First-principles data

CsAcSeS (R3m) was studied in r²SCAN+rVV10, where its atomic volume equals 36 Å^3/atom.

Within r2SCAN, Au8Ca3Sb3 (C2/m, monoclinic) is found to have an atomic volume of 22 Å^3/atom.

Ag2F4K (C2/c, monoclinic) was studied in r2SCAN, where its atomic volume equals 16 Å^3/atom.

Within r²SCAN+U, AgCl6CuMn (P-31c, trigonal) is found to have an atomic volume of 22 Å^3/atom.

KRhHfS3 (P21/m) was studied in r2SCAN, where its atomic volume equals 22 Å^3/atom.

Within r²SCAN+U, B4Mn3O12Pb (R32, rhombohedral) is found to have an atomic volume of 10 Å^3/atom.

AgBaSn2Zn (I-4m2, tetragonal) was studied in r2SCAN, where its atomic volume equals 26 Å^3/atom.

Within r2SCAN, Ga2Pt4ScY (P-6m2, hexagonal) is found to have an atomic volume of 18 Å^3/atom.

Within r2SCAN, Ba2Cu2PuS5 (C2/m, monoclinic) is found to have an atomic volume of 23 Å^3/atom.

Within r²SCAN+U, Cl4MnV (Imma, orthorhombic) is found to have an atomic volume of 23 Å^3/atom.

Within r2SCAN, Ba2MgPd4Sb3 (P-4m2, tetragonal) is found to have an atomic volume of 24 Å^3/atom.

Cl6OsRb (R-3m, rhombohedral) was studied in r²SCAN+rVV10, where its atomic volume equals 27 Å^3/atom.

Within r2SCAN, MnSiYb (Pnma, orthorhombic) is found to have an atomic volume of 19 Å^3/atom. When it is measured, the volume is 17.87 Å³/atom (diffraction).

Ti2Pd3Sb (C2/m) was studied in r2SCAN, where its atomic volume equals 16 Å^3/atom.

Within r²SCAN+rVV10, Ba2CeS4 (Pbam, orthorhombic) is found to have an atomic volume of 30 Å^3/atom.

Co8Fe3Ga4Hf (R-3m, rhombohedral) was studied in r2SCAN, where its atomic volume equals 12 Å^3/atom.

AlSr12Zn6 (Im-3, cubic) was studied in r2SCAN, where its atomic volume equals 37 Å^3/atom.

Within r²SCAN+rVV10, GaSe2 (P-1, triclinic) is found to have an atomic volume of 26 Å^3/atom.

Within r²SCAN+rVV10, Ba2HfSSe3 (Immm, orthorhombic) is found to have an atomic volume of 30 Å^3/atom.

BaRhAs2 (Cmcm) was studied in r2SCAN, where its atomic volume equals 23 Å^3/atom.

Within r2SCAN, B2MnV (Amm2, orthorhombic) is found to have an atomic volume of 9 Å^3/atom.

AgIrS2 (P2/c) was studied in r2SCAN, where its atomic volume equals 19 Å^3/atom.

C13H16FN5O2S2 (P-1, triclinic) was studied in r²SCAN+rVV10, where its atomic volume equals 10 Å^3/atom.

SrPd2Al9 (I41/amd) was studied in r2SCAN, where its atomic volume equals 17 Å^3/atom.

Within r2SCAN, As2Cr3V3 (R32, rhombohedral) is found to have an atomic volume of 12 Å^3/atom.

KLiS3Ti (C2/c, monoclinic) was studied in r2SCAN, where its atomic volume equals 22 Å^3/atom.

Pb3Bi2S6 (C2/m) was studied in r²SCAN+rVV10, where its atomic volume equals 26 Å^3/atom. When Pb3Bi2S6 (Cmcm) is measured, the volume is 25.89 Å³/atom (diffraction).

Ce3Na3PuS8 (R-3m, rhombohedral) was studied in r²SCAN+rVV10, where its atomic volume equals 25 Å^3/atom.

AlNi5Pt6 (C2/m, monoclinic) was studied in r2SCAN, where its atomic volume equals 13 Å^3/atom.

Ni2O6PaY (P2_1/c, monoclinic) was studied in r²SCAN+U, where its atomic volume equals 13 Å^3/atom.

CaS4Sn2 (Ama2, orthorhombic) was studied in r²SCAN+rVV10, where its atomic volume equals 24 Å^3/atom.

Within r2SCAN, Na6OTe2 (P-3m1, trigonal) is found to have an atomic volume of 23 Å^3/atom.